Simulation summary

Within PET-MAD-S 1.6 (machine-learned potential), Ca4SbTe2Cl (space group I4/mmm) is found to have a Hill shear modulus of 24.95 GPa, a VRH Young's modulus of 60.37 GPa, a stiffness matrix element C11 of 89.05 GPa, a stiffness matrix element C12 of 13.66 GPa, a stiffness matrix element C13 of 13.63 GPa and a stiffness matrix element C33 of 58.00 GPa.
When unstrained CaMnSi2O6 (C2/c) is measured, the volume is 11.65 Å³/atom (diffraction). Within r2SCAN+rVV10, CaMnSi2O6 (space group R-3) (-1% [11-20] uniaxial strain) is found to have a volume of 12.4 A^3/atom.
As measured, Mg0.5Zn0.5O (alloy) has a band gap of 4.5 eV (film). MgZnO2 (space group P4/nmm) (+3% [100] uniaxial strain) was studied in DFT-HSE06, where its calculated energy band gap equals 3.83 eV.
Ga2CrN3 (space group C2/m) was studied in DFT-PBEsol, where its bulk modulus equals 246 GPa.
Within SevenNet-l3i5 (machine-learned potential), Al5BiAs2Se3 (space group Pmm2) is found to have a Hill shear modulus of 17.03 GPa, a VRH Young's modulus of 44.23 GPa, a maximum zone-centre phonon frequency ω_max of the modelled cell of 382.0 cm^-1, an enthalpy of mixing ΔH_mix from the Pmm2 end members Al5As3Se3 and Al5Bi3Se3 of 26.02 meV atom⁻¹, a Poisson's ratio (Voigt–Reuss–Hill average) of 0.298 and a vL (polycrystal) of 3.804 km/s.
indium(III) chloride (space group R-3) (under an applied pressure of 3 GPa) was studied in rVV10, where its lowest Γ-point phonon frequency excluding acoustic modes (imaginary reported as negative) equals 61.43 cm^-1.
Within OFR2, MoNiSi2 (space group P4/nmm) (with the lattice vectors of TiNiSi2) is found to have a N(E) within ~0.2 eV of EF of 0.300 states/eV per atom.
HfIr2In (space group P4/mmm) was studied in DFT-r2SCAN, where its mass per unit volume equals 16.63 g/cm³, its mean nearest-neighbor separation equals 2.821 angstrom, its lattice parameter a equals 4.315 angstrom, its unit-cell edge length c equals 3.635 angstrom and its ⟨dNN⟩ (Hf site, 12-fold coordination) equals 2.898 angstrom.
Within DFT-r2SCAN, InAl4PAs4 (space group R3m) ((0001)-plane biaxial strain: +2%) is found to have a strain component in the direction normal to (0001) of -0.970 %.
lanthanum silver oxysulfide (space group P4/nmm) was studied in PET-OMAD-S (machine-learned potential) (remark: without LO-TO splitting), where its ω_max(Γ) equals 394 cm^-1.
Experiment gives LiNbO2 (P63/mmc) a volume of 9.66 Å³/atom (diffraction). layered lithium niobite was studied in DFT-r2SCAN, where its volume equals 9.5 A^3/atom.
Within PET-MAD-S 1.6 (machine-learned potential), HfSnO4 (space group Cmmm) (remark: without LO-TO splitting) is found to have an ω_max(Γ) of 778 cm^-1.
Ca2LaBiO6 (space group R-3) was studied in AM05, where its calculated energy band gap equals 1.72 eV.
Within DFT-r2SCAN, MgZn2S3 (space group P3m1) (under an applied pressure of 0.5 GPa) is found to have a relative change in volume ΔV/V0 of -0.679 %.
Cs2AgRhCl6 (space group P-3m1) was studied in DFT-PBEsol, where its lowest Γ-point phonon frequency excluding acoustic modes (imaginary reported as negative) equals 41.31 cm^-1, its one-third of the trace of the high-frequency dielectric tensor equals 3.421 and its n∞ (orientational average) equals 1.850.
CaZnSn (space group C2/m) was studied in optB88-vdW, where its N(E) within ~0.2 eV of EF equals 0.368 states/eV per atom.
In the lab, unstrained TiCo2Al (L2_1, Fm-3m) shows a saturation moment per atom of 0.177 μB. Heusler TiCo2Al (space group Fm-3m) (+2% uniaxial strain along [110]) was studied in DFT-HSE06 (remark: doubtful), where its net magnetization equals 0.25 Bohr magnetons per atom.
In2TeS (space group Pmn21) was studied in DFT-HSE06, where its calculated energy band gap equals 1.82 eV.
Within DFT-r2SCAN, Cs2PdS2 (space group Immm) is found to have a volume of 29.4 A^3/atom.
K2PtS2 (space group Immm) ((010) biaxial strain, ε∥ = +3%, ε⊥ = 0) was studied in DFT-r2SCAN, where its energy relative to the unstrained structure equals 14.89 meV atom⁻¹ and its half-trace of the in-plane stress tensor (compression negative) equals 3.101 GPa.
Within DFT-r2SCAN, HfAlC2 (space group P4/mmm) is found to have a lowest Γ-point phonon frequency excluding acoustic modes (imaginary reported as negative) of 190.5 cm^-1.
Hf2SnS5Te (space group P1) was studied in r2SCAN+D3(BJ), where its lattice parameter a equals 6.384 angstrom, its lattice constant b equals 6.466 angstrom, its unit-cell edge length c equals 7.189 angstrom, its mass per unit volume equals 5.668 g/cm³ and its mean nearest-neighbor separation equals 2.560 angstrom.
Within DFT-PBEsol, TiCo2P2 (space group P-3m1) is found to have a bulk modulus of 192 GPa.
Within DFT-PBEsol, TiNi2Al9 (space group P-1) is found to have an E_form of -0.23 eV/atom.
As measured, V0.25Cr0.75S1.5 (alloy, R-3) has a saturation moment per atom of 0.092 μB (5 K, SQUID). Within DFT-PBEsol, VCr3S6 (space group R-3) (remark: not the ground state) is found to have a net magnetization of 0.97 Bohr magnetons per atom.
SrAgGaGe2 (space group I-4m2) was studied in DFT-HSE06, where its volume equals 21.9 A^3/atom.
Within BEEF-vdW, CaLuSe2 (space group R-3m) is found to have a basal-plane ρλ of 16.02 10⁻¹⁶ Ω m² and a ρλ product along [001] of 26.34 10⁻¹⁶ Ω m².
Within PBEsol+U, Cd3SSeTe (space group Imm2) (on the lattice of Hg3SSeTe) is found to have a calculated minimum direct energy gap of 0.332 eV.
Within OFR2, ZnAlSbTe (space group R3m) is found to have an electron band mass of 0.13 m_0.
Within MEAM (force field), α-TiPt (uniaxially strained by +4.5% along [001], zero transverse strain) (remark: without LO-TO splitting) is found to have an ω_max(Γ) of 291 cm^-1.
Within DFT-HSE06, Ta2Mo3N5 (space group P-6m2) is found to have an E_form of -0.62 eV/atom.
Within DFT-PBEsol, B2 iron monosilicide ((111)-plane biaxial strain: -1%) is found to have a volume of 10.1 A^3/atom.